When NaPd3Si2 in Imm2 is calculated with r²SCAN, the V/N is 16.3 Å3/atom. We ran r2SCANh on sulvanite copper niobium sulfide and found that its V/N is 20.8 Å3/atom. When it is measured, the volume is 20.80 Å³/atom (294 K, diffraction). We ran r²SCAN on FeSbTe in P21/c and found that its V/N is 20.5 Å3/atom. We ran r2SCAN+rVV10 on KNiH3 in P63/mmc and found that its V/N is 12.3 Å3/atom. When Ba2OSe in R-3m is calculated with r2SCAN+rVV10, the V/N is 27.6 Å3/atom. When F5Nb2O7V2 in P1 is calculated with r2SCAN+rVV10, the V/N is 17.0 Å3/atom. We ran r²SCAN on Au2Si2U in I4/mmm and found that its V/N is 18.8 Å3/atom. We ran r2SCAN+U on B3Fe4O10 in P3 and found that its V/N is 11.7 Å3/atom. We ran r²SCAN on I4K2Pt in P4/mmm and found that its V/N is 42.6 Å3/atom. We ran r²SCAN on Pr7Ir2Sb2P4 in P-3m1 and found that its V/N is 27.4 Å3/atom. When BNi3P2Ta3 in P-62m is calculated with r²SCAN, the V/N is 12.2 Å3/atom. When chalcopyrite-type CuN2P is calculated with r²SCAN, the V/N is 9.6 Å3/atom. We ran r²SCAN on monoclinic tungsten dioxide and found that its V/N is 11.1 Å3/atom. In the lab, WO2 (P21/c) shows a volume of 11.09 Å³/atom (diffraction). We ran r²SCAN on BNbRe in Cmcm and found that its V/N is 12.5 Å3/atom. When Fe5O12V3 in R3 is calculated with r2SCAN+U, the V/N is 10.2 Å3/atom. We ran r²SCAN on InNaSn2 in P212121 and found that its V/N is 30.0 Å3/atom. When Mg3NP in P63/mmc is calculated with r2SCAN+rVV10, the V/N is 16.5 Å3/atom. We ran r2SCAN+rVV10 on CsCo2NbO6 in C2/m and found that its V/N is 15.2 Å3/atom. We ran PBE on Ni(OH)2 in P-3m1 and found that its V/N is 8.2 Å3/atom. Experimentally, it has a volume of 7.80 Å³/atom (293 K, diffraction). When K3Se3Tb in R3m is calculated with PBE, the V/N is 35.2 Å3/atom. When high-temperature barium metasilicate is calculated with r²SCAN, the V/N is 16.1 Å3/atom. When Br9Rb7 in P2/m is calculated with r2SCAN+rVV10, the V/N is 40.4 Å3/atom. We ran r²SCAN on Ni3Pt2Th in Cmmm and found that its V/N is 15.6 Å3/atom. When RhO(OH) in Pmn21 is calculated with r²SCAN, the V/N is 8.2 Å3/atom.